formula & space group & case & theory & result & experimental value \\
\hline
tetragonal Sc₃Cu₃SiSe₈ & P4̄ & (001)-plane biaxial strain: -1.2% & HSE06 & a 5.741 Å; c-axis lattice parameter 11.33 Å; mass per unit volume 4.380 g cm⁻³; average nearest-neighbor distance 2.426 Å; d_min(Cu–first shell) 2.453 Å; distance from Cu to its farthest first-shell neighbor 2.485 Å & - \\
SrNiF6 & R-3m & -3% biaxial strain in the (11-20) plane & r2SCAN & a 7.000 Å; c-axis lattice parameter 6.427 Å; mass per unit volume 4.622 g cm⁻³; average nearest-neighbor distance 1.864 Å; d_min(Ni–first shell) 1.764 Å; distance from Ni to its farthest first-shell neighbor 1.768 Å & unstrained SrNiF6 (R-3m): a = 7.074, c = 6.656 Å (diffraction) \\